Computed values

When As<sub>6</sub>Ga<sub>5</sub>In (space group P3m1, #156) is calculated with MACE-MPA-0+D3(BJ) (machine-learned potential), the single-crystal elastic constant C44 is 24.39 GPa, the ν<sub>H</sub> is 0.308, the Vickers hardness (empirical model) is 4.590 GPa, the polycrystalline longitudinal sound velocity is 4.550 km/s, the v<sub>t</sub> (polycrystal) is 2.397 km/s and the elastic Debye temperature θ<sub>D</sub> is 277.1 K.
We ran PET-OMAD-S (machine-learned potential) on CsGaSeTe (space group Fmmm, #69) and found that its volume per atom is 32.7 Å³ per atom.
When ordered Hf<sub>0.5</sub>Ti<sub>0.5</sub>NbN<sub>2</sub> (space group Pmm2, #25) is calculated with SCAN (remark: doubtful: it includes the strain energy of another functional's geometry), the formation energy is -1.52 eV atom⁻¹.
In the lab, unstrained GaS (P63/mmc) shows a volume of 21.57 Å³/atom (diffraction). When gallium monosulfide (space group R-3m, #166) (-2% strain applied along the [1-100] axis) is calculated with PBE+D3(BJ), the volume per atom is 21.6 Å³ per atom.
When bcc elemental silver is calculated with PBEsol+SOC (remark: doubtful), the near-Fermi-level density of states (DOS, window half-width ≈ 0.2 eV) is 0.299 states/eV per atom.
We ran DFT (r2SCAN) on Ag<sub>2</sub>NiPdSn<sub>4</sub> (space group P-3m1, #164) and found that its near-Fermi-level density of states (DOS, window half-width ≈ 0.2 eV) is 0.368 states/eV per atom.
We ran PET-OMAD-S (machine-learned potential) on In2Ga2P3Sb (space group Amm2) and found that its G<sub>VRH</sub> is 29.70 GPa, its Hill Young's modulus E<sub>H</sub> is 76.81 GPa, its ν<sub>H</sub> is 0.293, its Vickers hardness (empirical model) is 4.485 GPa, its polycrystalline longitudinal sound velocity is 4.549 km/s and its v<sub>t</sub> (polycrystal) is 2.461 km/s.
When ordered Mg<sub>2</sub>HfSn<sub>0.5</sub>Si<sub>0.5</sub>N<sub>4</sub> (space group P1, #1) is calculated with DFT-PBE, the orientationally averaged effective hole mass (harmonic average) is 2.181 m₀.
We ran DFT-PBE on NiCu2Ag (space group P4/mmm) and found that its density is 9.292 g/cm³, its mean NN distance is 2.634 Å, its a-axis lattice constant is 3.783 Å, its c is 3.667 Å and its mean Ag-site bond distance (CN = 12) is 2.648 Å.
When BaClSb (space group Cc, #9) (+1.5% strain applied along the [010] axis) is calculated with DFT-PBEsol, the volume per atom is 36.1 Å³ per atom.
We ran MACE-MPA-0+D3(BJ) (machine-learned potential) on ordered SnS<sub>0.5</sub>Se<sub>1.5</sub> (space group P-3m1, #164) (biaxially strained by +1.5% in the (0001) plane) and found that its E<sub>strain</sub> is 4.246 meV/atom and its mean in-plane stress σ<sub>∥</sub> (positive = tensile) is 1.764 GPa.
We ran PET-OMAD-S (machine-learned potential) on HgSSnTe (space group R3m, #160) (remark: without LO-TO splitting) and found that its highest phonon wavenumber at q = 0 (without LO–TO splitting) is 215 cm⁻¹.
In experiments on TiO2 (P42/mnm), the band gap is 3.0 eV (rutile, direct). When rutile titania (space group P4<sub>2</sub>/mnm, #136) is calculated with hybrid DFT (HSE06), the theoretical band-gap energy is 3.41 eV.
We ran DFT-PBE on ordered In<sub>0.5</sub>Ga<sub>0.5</sub>AlO<sub>3</sub> (space group Cm, #8) (biaxially strained by +3% in the (100) plane) and found that its a-axis lattice constant is 12.12 Å, its unit-cell edge length b is 3.188 Å, its c is 6.128 Å, its density is 4.849 g/cm³, its mean NN distance is 1.881 Å and its shortest O–neighbor distance in the first coordination shell is 1.794 Å.
We ran SevenNet-0 (machine-learned potential) on In<sub>3</sub>O<sub>6</sub>Sb (space group R3, #146) and found that its single-crystal elastic constant C44 is 44.46 GPa, its ν<sub>H</sub> is 0.344, its polycrystalline longitudinal sound velocity is 5.064 km/s, its v<sub>t</sub> (polycrystal) is 2.470 km/s and its elastic Debye temperature θ<sub>D</sub> is 345.1 K.
We ran DFT-PBEsol on CoNiSi<sub>4</sub> (space group C2/m, #12) and found that its shortest Co–neighbor distance in the first coordination shell is 2.278 Å and its longest Co bond length in the first coordination shell is 2.309 Å.